First-principles data

Ga2BaSe4 in Cccm, +1.5% equibiaxial strain in (010) by PET-MAD-S 1.6 (machine-learned potential) => volume 30 Å³ per atom
Hg6Se5Te in P-3m1 by PET-MAD-S 1.6 (machine-learned potential) => volume 25 Å³ per atom
RuCa4O6 in R-3c by DFT-PBEsol => volume 12 Å³ per atom
RuO4 in C2/c, +2% equibiaxial strain in (001) by rev-vdW-DF2 => volume 16 Å³ per atom
Al5Ga3PAs7 in R3m by DFT-HSE06 => volume 23 Å³ per atom
Sc4SrPbO8 in P-31m by DFT (LDA) => volume 16 Å³ per atom
Zn3MgSe4 in C2/m by optPBE-vdW => volume 21 Å³ per atom
NiCo3 in P6_3/mmc, -1.6% uniaxial deformation along [1-100] by DFT-PBEsol => volume 10 Å³ per atom
C11H7N in P2_1, +2.25% equibiaxial strain in (001) by PET-MAD-S 1.6+D3(BJ) (machine-learned potential) => volume 10 Å³ per atom [experiment: unstrained C11H7N (P21): volume 10.20 Å³/atom (100 K, diffraction)]
MnTiSb in P4/nmm by DFT-PBEsol => volume 17 Å³ per atom
Ga2MgGeN4 in Pmm2 by PET-OMAD-S (machine-learned potential) => volume 12 Å³ per atom
SnSc6GeS4 in C2/m, -2% uniaxial deformation along [010] by DFT-r2SCAN => volume 19 Å³ per atom
Cu4Ni5Co in P4/mmm, -0.8% uniaxial deformation along [100] by CHGNet 0.3.0 (machine-learned potential) => volume 11 Å³ per atom
Co4CdIn3 in P4/mmm by DFT-PBEsol => volume 14 Å³ per atom
Ag3P11 in Cm, at 4.5 GPa by revTPSS => volume 19 Å³ per atom [experiment: Ag3P11 (Cm) at ambient pressure: volume 20.31 Å³/atom (diffraction)]
GaNi5P in P4/mmm by HSEsol => volume 11 Å³ per atom
PtZnY2O6 in C2/m by SevenNet-l3i5+D3(BJ) (machine-learned potential) => volume 12 Å³ per atom
C4H8I4Sn in P-42_1c, under 1.5 GPa pressure by CHGNet 0.3.0+D3(BJ) (machine-learned potential) => volume 16 Å³ per atom [experiment: C4H8I4Sn (P-421c) at ambient pressure: volume 19.25 Å³/atom (298 K, diffraction)]
CrNb3 in Immm by DFT-r2SCAN => volume 16 Å³ per atom
Ge2H6Zn in P21/c by optB88-vdW => volume 14 Å³ per atom
C6H10Te6 in C2, under 6 GPa pressure by r²SCAN+D4 => volume 13 Å³ per atom
Mn4ZnGaN2 in P-6m2 by DFT-HSE06 (remark: doubtful) => volume 14 Å³ per atom
RhSr2BaO5 in Immm by DFT-PBEsol => volume 15 Å³ per atom
C10H4F2O2S in Pnma by rVV10 => volume 11 Å³ per atom [experiment: volume 11.22 Å³/atom (120 K, diffraction)]
Mn4ZrHf in F-43m, all spins aligned parallel by DFT-PBEsol => volume 14 Å³ per atom
Ru4K2As3P in Amm2 by N12 => volume 21 Å³ per atom
SnTiCa2PN3 in Pm, +1.2% equibiaxial strain in (001) by DFT-HSE06 => volume 15 Å³ per atom
Pd4Ag5 in C2/m, -0.75% biaxial strain in the (001) plane by PET-MAD-S 1.6 (machine-learned potential) => volume 16 Å³ per atom
Cu4Ru2NbTa in Pmm2 by PET-OMAD-S (machine-learned potential) => volume 13 Å³ per atom
C26H10F2N4S2 in P-1 by r²SCAN+D3(BJ) (remark: doubtful: the cell isn't fully relaxed) => volume 11 Å³ per atom [experiment: volume 11.63 Å³/atom (298 K, diffraction)]
Zn2Au2Ba3P4 in P-3m1, under 6 GPa pressure by PET-OMat-S (machine-learned potential) => volume 23 Å³ per atom
ZnNa2SiTe4 in I-4 by PET-OMat-S (machine-learned potential) => volume 34 Å³ per atom